Formula, Space group, System, Functional, Remark, Result, experiment
Zr₄MnAl₇, "Amm2, No. 38", -, PBEsol, -, V/N 17.1 Å³/atom, -
HfSnSeS3, -, sheet, PBE, -, calculated band gap 0.00 eV, -
CsTlClBr, P4mm, "(110) surface, 13.7 Å film", PET-OMAD-S (machine-learned potential), -, surface energy γ 0.07 J/m2, -
BiTeCl (bismuth telluride chloride), "P6₃mc, No. 186", "two-dimensional crystal, 4 layers", PBE+D3(BJ), -, nearest-neighbor distance averaged over all atoms 2.970 Å; z_max − z_min of the atomic positions 22.14 Å; mean spacing of neighbouring layers 6.248 Å, -
AuCuSn2, P-3m1, "(10-10) surface, 14.7 Å film", r2SCAN+rVV10+SOC, doubtful: it includes the strain energy of another functional's geometry, surface energy γ 0.97 J/m2, -
PtPdGeSi, "Pmn2₁, No. 31", "(100)-oriented surface, 7.2 Å film", WC, -, surface energy γ 1.60 J/m2, -
Li₂InAlS₄, "I4̄, No. 82", -, PBE, -, calculated max. energy gap near EF 2.972 eV; calculated HOMO-LUMO energy gap ΔEHL 2.972 eV, -
CdCl₂ (cadmium(II) chloride), "R3̄m, No. 166", "two-dimensional crystal, 2 layers", r2SCAN, -, calculated band gap 4.44 eV, "bulk CdCl2 (R-3m): band gap 6.4 eV (single crystal, near-normal-incidence reflectance)"
Na4SiGeO6, Cm, -, SevenNet-l3i5 (machine-learned potential), -, V/N 13.9 Å³/atom, -
GaAlO₃, "R3c, No. 161", "Cd(Ga) center, 1 in 8", PBEsol, -, cell parameter a 4.929 Å; lattice constant c 13.27 Å; average distance from the dopant site to its 6 nearest neighbors 2.205 Å; relative variation of the volume per atom 2.118 %, -
In₄AlP₅, "Cm, No. 8", "V(P) (q = 0) center (site 3 of 5), 30-atom cell, from the pure elements", optB88-vdW, doubtful: it includes the strain energy of another functional's geometry, defect formation enthalpy ΔHf 2.18 eV, -
B2 ScRu, Pm-3m, -, PBEsol, -, bulk modulus B0 156 GPa, -
IrNiAs, "P4/nmm, No. 129", -, PBEsol, "doubtful: the average over energy may be far from the value at the Fermi level itself, and can even change the other way", density of states N(E) averaged over approximately EF ± 0.4 eV 0.259 states/eV per atom, -
Sc₃B₅As₄P₄, "Pm, No. 6", -, PET-OMat-S (machine-learned potential), -, bulk modulus B0 27 GPa, -
TaWC, "P3m1, No. 156", "V(W) (q = 0) center, 27-atom cell", MS2, -, density of states N(E) averaged over approximately EF ± 0.4 eV 0.351 states/eV per atom, -
α-quartz silicon dioxide, -, "(0001)-oriented surface, 5.5 Å film", PBEsol, -, E_vac − E_VBM 8.25 eV, SiO2 (amorphous): ionisation energy 9.4 eV
Sr₂CaF₆, "P3̄m1, No. 164", "Hᵢ (q = 0) center, 36-atom cell, from the pure elements", LDA, -, defect formation enthalpy ΔHf 2.30 eV, -
MgZnTe₂, "R3m, No. 160", "(112̄0)-oriented surface, 11.0 Å film", HSE06@PBE, -, E_vac − E_CBM 3.18 eV, -
Sr₂ZrTiO₆, "I4/m, No. 87", "(100)-oriented surface, 8.5 Å film", PBE, -, E_vac − E_CBM 3.07 eV, -
B20 cobalt monosilicide, "P2₁3, No. 198", "(001)-oriented surface, 11.0 Å film", LAK, -, WF 4.52 eV, CoSi (P213): work function 4.87 eV (polycrystal)
alpha-vanadia, "Pmmn, No. 59", "(010)-oriented surface, 11.6 Å film", LDA, -, surface energy γ 0.86 J/m2, -
cubic strontium disilicide, -, -, PET-MAD-S 1.6 (machine-learned potential), -, V/N 23.2 Å³/atom, volume 23.26 Å³/atom (diffraction)
In₄Sb₄SeSTe₁₀, "P1, No. 1", -, PET-OMat-S+D3(BJ) (machine-learned potential), -, V/N 29.7 Å³/atom, -
Li₄SO₃, "P3m1, No. 156", -, r2SCAN, doubtful: it includes the strain energy of another functional's geometry, excess enthalpy over a mechanical mixture of P63/mmc LiO and P63/mmc LiS 104.8 meV/atom, -